Simulation summary

* InSb2Te (P-1), -1% equibiaxial strain in (010): DFT (PBEsol) frequency of the lowest Γ-point optical mode (negative values denote imaginary frequencies) 35.73 cm⁻¹
* ScCN2F (Cmcm): DFT (PBEsol) speed of sound (shear waves, polycrystal) 3.662 km/s, θ_D^el 555.4 K
* InAl3AsBi3 (Amm2): DFT (PBEsol) frequency of the lowest Γ-point optical mode (negative values denote imaginary frequencies) 28.50 cm⁻¹
* LaOs2Al2B (P4/mmm): DFT (PBEsol) single-crystal elastic constant C33 259.9 GPa, single-crystal elastic constant C44 84.56 GPa, ν_H 0.224, aggregate compressional wave velocity V_P 5.592 km/s, speed of sound (shear waves, polycrystal) 3.336 km/s, θ_D^el 431.5 K
* Mg2H2O3 (P-3m1), -1% uniaxial strain along [11-20]: HSE06+D3 calculated energy band gap 5.85 eV
* Tl2CdZnF6 (P4/mmm), -1.2% equibiaxial strain in (001): HSE06 hybrid DFT volume per atom 16.0 Å^3/atom
* HfPdAgSn (F-43m): r2SCAN meta-GGA density 11.54 g cm⁻³, mean nearest-neighbor separation 2.881 angstrom, unit-cell edge length a 6.653 angstrom, average distance from the Sn site to its 8 nearest neighbors 2.881 angstrom
* LaTi2PdRh (Fmm2): mBEEF volume per atom 20.1 Å^3/atom
* Li2CoSnO4 (P2/m): HISS net magnetic moment μ 0.38 Bohr magnetons per atom
* RbNaCa2P2 (P4mm): HSE06 hybrid DFT calculated energy band gap 1.76 eV
* FePdPt2 (P4/mmm), under uniaxial strain of +1.5% in the [110] direction, other dimensions fixed: EAM (force field) E(ε) − E(0) 3.502 meV per atom, uniaxial stress (tension positive) 5.306 GPa
* BaSrGe4P4 (P2/m): rVV10 (remark: doubtful: the gap is so narrow that the bands may be crossed or inverted) calculated minimum vertical band gap 0.026 eV
* HfS2 (hafnium disulfide) (R-3m): r2SCAN+D3(BJ)-ATM volume per atom 23.1 Å^3/atom
* Cd3Hg3S4Se2 (P3m1): MACE-MPA-0 (machine-learned potential) G_Hill 13.43 GPa, Hill-averaged Young's modulus 36.66 GPa, single-crystal elastic constant C11 63.26 GPa, single-crystal elastic constant C12 39.29 GPa, single-crystal elastic constant C13 31.55 GPa, single-crystal elastic constant C33 77.55 GPa
* CdO (cadmium oxide) (Fm-3m): r2SCAN+D3(BJ) volume per atom 12.9 Å^3/atom [expt.: volume 12.94 Å³/atom (diffraction)]
* LaAlSe2 (P21/m): N12 (remark: doubtful) direction-averaged optical dielectric constant 13.92, directionally averaged long-wavelength refractive index 3.731